DFT results

Compound, Symmetry, System, expt., Theory, Result
(010) ZnPbO2 surface, "P2_1/m, monoclinic", 5.5 Å film, -, HSE06+D3(BJ), E_vac − E_VBM 5.82 eV
(010) GeSi2N4 surface, "P2_1/m, monoclinic", 5.9 Å film, -, HSE06, EA 4.18 eV
FeSi-type RuSi, "P2_13, cubic", -, band gap 0.31 eV (activated resistivity), PBEsol, calculated largest E_g near the Fermi energy 0.223 eV; calculated ε(lowest unoccupied) − ε(highest occupied) 0.223 eV
GeSb2Te4, "R-3m, rhombohedral", -, -, optB88-vdW, density of states N(E) averaged over approximately E_F ± 0.4 eV 0.493 states/eV per atom